Computed values

formula  symmetry  functional  bulk modulus [GPa]  lab value
Ba7SiO4(BO3)3Br  No. 186  r²SCAN+rVV10  76  -
BaTeI  No. 71  r²SCAN+rVV10  21  -
Ta9S  No. 129  r2SCAN  105  -
CaNi4In  No. 216  r2SCAN  128  -
Ti4ZnAl11  P4mm  r2SCAN  115  -
PtRuO4  No. 65  r2SCAN  261  -
Ti3W2Si3  P63/mcm  r2SCAN  197  -
NaGaSe2  I4/mcm  r2SCAN  31  -
Bi3SbTe6  No. 11  r²SCAN+rVV10  26  -
Mn(SO4)(SeO3)  No. 147  r²SCAN+rVV10  37  -
Sb4As2Se3  C2/m  r²SCAN+rVV10  33  -
CsAsSeS5  No. 31  r²SCAN+rVV10  12  -
Sr4Bi2ScInO12  P-1  r²SCAN+rVV10  142  -
Ta2SiTe4  No. 14  r²SCAN+rVV10  41  -
RbHgBr3  No. 123  r²SCAN+rVV10  26  -
MgB2O4 (magnesium metaborate)  No. 4  r2SCAN  177  -
(H3O)PbFe5(HSO4)6(SO4)6  P1  r²SCAN+U+rVV10  25  -
BeAl2O4 (beryllium aluminate)  No. 227  r2SCAN  228  BeAl2O4 (Pnma): bulk modulus 240 GPa (single crystal, aggregate average of measured single-crystal elastic constants)
CdV7F16  No. 71  r²SCAN+U  103  -
Co3IrPt4  No. 164  r2SCAN  245  -
Pd8AuAl  No. 83  r2SCAN  178  -
La2NiSi  Pmmn  r2SCAN  68  -
PoO2 (polonium dioxide)  No. 61  r2SCAN  70  -
corundum-type cobalt(III) oxide  -  r²SCAN+U  276  -